Computed values

tetragonal Al2SbAs (space group P-4m2, no. 115) / PBE / transverse speed of sound in a polycrystal: 2.934 km/s / elastic Debye temperature: 324.6 K
open-framework Si (Si24) (space group Cmcm, no. 63) / r2SCAN / transverse speed of sound in a polycrystal: 4.937 km/s / elastic Debye temperature: 584.5 K; vs lab value: Si (Fd-3m): Debye temperature 645 K (compiled low-temperature limit); Si (diamond, Fd-3m): transverse speed of sound 5845 m/s, or 5.845 km/s (298 K)
trigonal Al6P5N (space group P31m, no. 157) / PBE / transverse speed of sound in a polycrystal: 4.560 km/s / elastic Debye temperature: 566.6 K
orthorhombic PdNi (space group Imma, no. 74) / EAM (force field) / transverse speed of sound in a polycrystal: 2.178 km/s / elastic Debye temperature: 308.9 K
trigonal GaB2N2P (space group P3m1, no. 156) / PBE / transverse speed of sound in a polycrystal: 5.261 km/s / elastic Debye temperature: 807.9 K
orthorhombic ScInAl2N4 (space group Aem2, no. 39) / PET-OMat-S (machine-learned potential) / transverse speed of sound in a polycrystal: 4.117 km/s / elastic Debye temperature: 584.7 K
monoclinic Cd2HgF6 (space group C2/c, no. 15) / SevenNet-0+D3(BJ) (machine-learned potential) / transverse speed of sound in a polycrystal: 1.423 km/s / elastic Debye temperature: 200.3 K
orthorhombic In3P2As (space group Imm2, no. 44) / PBEsol / transverse speed of sound in a polycrystal: 2.447 km/s / elastic Debye temperature: 273.4 K
tetragonal Pb2ZrTiO6 (space group P4/mmm, no. 123) / PBE / transverse speed of sound in a polycrystal: 3.236 km/s / elastic Debye temperature: 450.3 K
rhombohedral C (space group R-3, no. 148) / MACE-MPA-0 (machine-learned potential) / transverse speed of sound in a polycrystal: 11.19 km/s / elastic Debye temperature: 2063 K; vs lab value: C (diamond): Debye temperature 2230 K (low temperature limit); C (diamond, Fd-3m): transverse speed of sound 12.3 km/s (derived from measured elastic constants)
CdTe / PBE / transverse speed of sound in a polycrystal: 1.561 km/s / elastic Debye temperature: 157.5 K; vs lab value: transverse speed of sound 1.7 km/s (zincblende, 300 K), Debye temperature 162 K
hexagonal HfNb2Mo3N6 (space group P-6m2, no. 187), ordered, space group P-6m2, 17% unlike pairs / PET-OMAD-S (machine-learned potential) / transverse speed of sound in a polycrystal: 3.849 km/s / elastic Debye temperature: 588.8 K